According to DFT-PBE, LaPdGa2 in Cmmm (-1% strain applied along the [001] axis) has a density of states within about 0.2 eV of the Fermi level of 0.635 states/eV per atom, an energy relative to the unstrained cell of 0.827 meV/atom and a uniaxial stress, positive in tension of -0.952 GPa.

At the DFT-PBE level, Ca2Ni2Zn in C2/c shows a magnetic moment of 0.00 μB per atom.

According to DFT-PBE, LiFeNbO4 in Imma (FM spin arrangement) has a largest spin moment on one atom of 3.615 μB.

When unstrained W0.5Mo0.5S2 (alloy, P63/mmc) is measured, the band gap is 1.4 eV (photoluminescence at ambient conditions). At the HSE06@PBE level, ordered W0.5Mo0.5S2 in Pm (+1% biaxial strain in (001), no Poisson relaxation) shows a calculated band gap of 1.30 eV.

At the PBE+D3(BJ) level, ordered AuBr0.5I0.5 in Amm2 ((010)-plane biaxial strain: +1%) shows a longest distance from I to its first shell of neighbours of 2.686 Å and a strain normal to the (010) plane of -0.282 %.

At the DFT-PBE level, ordered Mg0.5Zn0.5Te in Cm (Cm configuration, 54% heteroatomic pairs) shows a density of 4.500 g/cm³, a mean distance to the nearest neighbour of 2.711 Å, a lattice constant a of 15.52 Å, a lattice constant b of 8.964 Å, a lattice constant c of 7.757 Å and a β of the conventional cell of 109.3 °.

According to DFT-r2SCAN, ScIn2N3 in Cmc21 (uniaxial strain ∥ [001]: +1%, transverse dimensions constant) has a mean distance to the nearest neighbour of 2.129 Å, a shortest distance from In to its first shell of neighbours of 2.170 Å and a longest distance from In to its first shell of neighbours of 2.187 Å.

According to PET-OMat-S (machine-learned potential), CuCrTe2 in P-3m1 has a bulk modulus of 65 GPa.

According to DFT-PBEsol, InGa3Al2P6 in P-4m2 ((110)-plane biaxial strain: -1%) has a lowest optical phonon at the zone centre (negative if imaginary) of 59.22 cm⁻¹.

According to DFT (LDA), a sheet of In3GaTe2Se2 (+1% uniaxial strain in its plane, at right angles to a shortest lattice vector) has a calculated band gap of 1.19 eV.

According to LAK, NiGe in Pnma (in the unit cell of PtGe) has a density of states within about 0.4 eV of the Fermi level of 0.400 states/eV per atom.

At the PET-OMat-S (machine-learned potential) level, wurtzite BeS shows a volume of 14.5 Å³ per atom.

According to rigid-ion Morse (force field), Ti3GeO8 in Cm has a volume of 11.1 Å³ per atom.

At the DFT-PBEsol level, LaRu2BiO6 in R32 shows a magnetic moment of 0.20 μB per atom.

At the DFT-r2SCAN level, MnNBr in Cmmm (6 GPa) shows a magnetic moment of 1.00 μB per atom.

According to MACE-MPA-0+D3(BJ) (machine-learned potential), In3GaSe2S2 in P3m1 has a bulk modulus of 31 GPa.

At the HSE06@PBE level, a two-dimensional crystal of MoSe2 shows a calculated smallest direct gap of 2.081 eV.

According to DFT-PBE, FeCoCu in P3m1 (in the unit cell of FeCoPt) has a magnetic moment of 1.41 μB per atom.

At the DFT-HSE06 level, YAgOS in I-4m2 (6 GPa) shows a calculated smallest direct gap of 2.053 eV.

At the DFT (LDA) level, Ge5Si6C5 in Cm (4 GPa) shows a volume of 13.7 Å³ per atom.

At the GW (G0W0@PBE) level, GeSi2 in P-3m1 ((0001)-plane biaxial strain: -2.4%) shows a calculated band gap of 0.58 eV.

At the GLLB-SC level, fluorite-type HgF2 shows a calculated band gap of 3.12 eV.

According to DFT-PBEsol, ordered PbSe0.5Te0.5 in R-3m ((0001)-plane biaxial strain: -1%) has a lowest optical phonon at the zone centre (negative if imaginary) of 48.37 cm⁻¹.

According to DFT-PBE, K2NaAlF6 in Fm-3m (+2% biaxial strain in the (111) plane) has an energy relative to the unstrained cell of 2.986 meV/atom and a mean in-plane stress, positive in tension of 1.590 GPa.

According to SevenNet-l3i5 (machine-learned potential), Cs2LiLuCl6 in R-3m (remark: without LO-TO splitting) has a highest zone-center phonon of 296 cm⁻¹.

According to MACE-MPA-0 (machine-learned potential), WNbSb2 in P-6m2 (remark: doubtful: it relaxed to a cell whose proportions differ from the given one's by over 8%) has an elastic constant C44 of 131.9 GPa, a Poisson's ratio (Hill average) of 0.322, a longitudinal speed of sound in a polycrystal of 4.638 km/s, a transverse speed of sound in a polycrystal of 2.377 km/s and an elastic Debye temperature of 291.6 K.

At the bond-order (force field) level, ordered CdSe0.5Te0.5 in P3m1 shows an energy relative to the Pmc21 structure of 12.74 meV/atom.

According to PET-MAD-S 1.6 (machine-learned potential), Ga2AsCl in Pmn21 (+2% biaxial strain in (001), no Poisson relaxation) (remark: without LO-TO splitting) has a highest zone-center phonon of 285 cm⁻¹.

Measurements on unstrained Ti2N (I41/amd) find a volume of 12.58 Å³/atom (diffraction). According to DFT-PBE, delta′-Ti2N ((001)-plane biaxial strain: +0.75%) has a volume of 12.9 Å³ per atom.

According to rev-vdW-DF2, HfSnS3Se in Cm ((001)-plane biaxial strain: +1%) (remark: doubtful) has a density of states within about 0.2 eV of the Fermi level of 0.147 states/eV per atom.

At the DFT-PBEsol level, CuIn4AuSn4 in C2 shows a lattice constant a of 6.462 Å, a lattice constant b of 11.65 Å, a lattice constant c of 6.276 Å, a density of 8.394 g/cm³, a mean distance to the nearest neighbour of 2.749 Å and a β of the conventional cell of 90.24 °.

At the DFT-r2SCAN level, Ag2InSbO5 in P4mm shows a density of states within about 0.2 eV of the Fermi level of 0.481 states/eV per atom.